Formula	Symmetry	Case	Functional	Remark	Result	experiment
PbFCl-type ZrOS	-	uniaxial ε_[110] = +3%, ε⊥ = 0	DFT (PBEsol)	-	electron effective mass m* 0.42 m0	-
Ru2GeSi	P21	-1.5% uniaxial strain along [010]	DFT (PBE)	-	E_strain 1.642 meV atom⁻¹; σ (uniaxial, tension positive) -2.558 GPa	-
GeSi4C5	No. 8	-	DFT (PBE)	-	a-axis lattice constant 10.38 Å; cell parameter along the b axis 3.129 Å; unit-cell parameter c 7.664 Å; calculated density 3.758 g/cm^3; mean nearest-neighbour distance 1.901 Å; angle between the a and c axes of the conventional cell 119.5 °	-
Bi2Sn6AuPd	No. 3	(100) plane strained biaxially by -2.4%	rev-vdW-DF2	doubtful	density of states N(E) averaged over approximately EF ± 0.2 eV 0.404 states/eV per atom	-
TiPt2PdSi4	Pm	-4.5% biaxial strain in the (001) plane	r2SCAN meta-GGA	-	density of states N(E) averaged over approximately EF ± 0.2 eV 0.499 states/eV per atom; E_strain 54.07 meV atom⁻¹; average of the two in-plane principal stresses (tension taken as positive) -13.25 GPa	-
half-Heusler PtScSb	-	-	PBE0	-	calculated band gap 1.67 eV	-
CuNi	No. 59	ε_biax = +1.5% in the (001) plane, all other strains zero	DFT (PBE)	-	magnetic moment 0.15 μB/atom	-
GaInS3	No. 155	-	DFT (PBEsol)	-	hole eff. mass (directional harmonic avg.) 0.623 m0	-
Ga3AlP3As	Cm	+1.5% biaxial strain in the (010) plane	DFT (PBE)	-	hole eff. mass (directional harmonic avg.) 0.173 m0; E_strain 4.895 meV atom⁻¹; average of the two in-plane principal stresses (tension taken as positive) 2.358 GPa	-
Zn2VSc	No. 123	lattice fixed to that of ScVCu2	DFT-LDA	-	density of states N(E) averaged over approximately EF ± 0.2 eV 0.910 states/eV per atom; ⟨vF⟩ 1.611 10⁵ m/s	-
SnPbSeTe	No. 160	-	r2SCAN meta-GGA	-	calculated band gap 0.26 eV	-
beta1-ThK2F6	-	-	r2SCAN meta-GGA	-	ΔEf -3.90 eV/atom	-
SiGe2N4	No. 11	at p = 12 GPa	DFT (PBEsol)	-	volume 11.1 Å^3/atom	-
ZnMg3O4	No. 166	(10-10) plane strained biaxially by -2.25%	optB88-vdW	-	volume 9.4 Å^3/atom	-
ZnSe	-	+2% [111] uniaxial strain	GLLB-SC	-	calculated band gap 2.23 eV	ZnSe (F-43m): band gap = 2.7 eV (p-type)
AlInN2	No. 156	-1.5% [0001] uniaxial strain	DFT (PBEsol)	-	a-axis lattice constant 3.333 Å; unit-cell parameter c 16.01 Å; calculated density 5.493 g/cm^3; mean nearest-neighbour distance 1.971 Å; shortest Al–neighbor distance in the first coordination shell 1.868 Å; longest Al–neighbour distance in the first coordination sphere 1.990 Å	-
InRh2LaSb	No. 107	-	DFT (PBE)	-	volume 22.9 Å^3/atom	-
MoC	No. 225	lattice fixed to that of VC	DFT (PBE)	-	mean nearest-neighbour distance 2.079 Å; average distance from the Mo site to its 6 nearest neighbors 2.079 Å	-
Ge2V2Te5	P-3m1	-	rev-vdW-DF2	-	density of states N(E) averaged over approximately EF ± 0.2 eV 0.831 states/eV per atom; spin polarization P close to the Fermi level 95.30 %; largest local magnetic moment (spin contribution) 2.041 Bohr magnetons	-
ZnSn2CuO4	No. 99	-	DFT-LDA	-	calculated band gap 0.00 eV	-
Au2LiCsCl6	No. 119	-	DFT (PBE)	doubtful: it includes the strain energy of another functional's geometry	ΔEf -0.87 eV/atom	-
Ta3Zr2	No. 166	-	PET-OMat-S (machine-learned potential)	without LO-TO splitting	highest-frequency Γ mode without LO–TO splitting 156 1/cm	-
BiCuSCl2	No. 63	-	MS2	doubtful	hole eff. mass (directional harmonic avg.) 1.189 m0	-
TaNbN2	Imm2	-	DFT (PBE)	-	electron effective mass m* 0.47 m0	-
HfSiTe	P4/nmm	-	PBE+D3(BJ)	-	a-axis lattice constant 3.640 Å; unit-cell parameter c 9.464 Å; calculated density 8.852 g/cm^3; mean nearest-neighbour distance 2.745 Å; shortest Te–neighbor distance in the first coordination shell 2.894 Å; longest Te–neighbour distance in the first coordination sphere 2.894 Å	a = 3.67, c = 9.73 Å (diffraction), density = 8.47 g/cm³ (calculated from lattice parameters)
GaIn3AsSb3	No. 8	+1.5% [100] uniaxial strain	DFT-LDA	-	calculated band gap 0.00 eV	-
K3Sb	No. 225	at p = 2 GPa	GW (G₀W₀@PBE)	-	calculated band gap 2.57 eV	K3Sb (hexagonal, P63/mmc): band gap = 1.1 eV (n-type photocathode)
CoPtPdNi	Cmmm	+0.5% uniaxial strain along [001]	WC	-	calculated band gap 0.00 eV	-
Sb2SiO5	No. 36	-	MACE-MPA-0 (machine-learned potential)	-	volume 14.2 Å^3/atom	-
cubic Laves phase Cr2Nb	-	(111) plane strained biaxially by +2%	revPBE	-	density of states N(E) averaged over approximately EF ± 0.2 eV 1.100 states/eV per atom	-
VRuO4	No. 65	-	CHGNet 0.3.0 (machine-learned potential)	doubtful: it relaxed to a cell whose proportions differ from the given one's by over 8%	frequency of the lowest Γ-point optical mode (negative values denote imaginary frequencies) 80.55 1/cm	-
InScCS	No. 156	-	vdW-DF-cx	-	frequency of the lowest Γ-point optical mode (negative values denote imaginary frequencies) 75.07 1/cm	-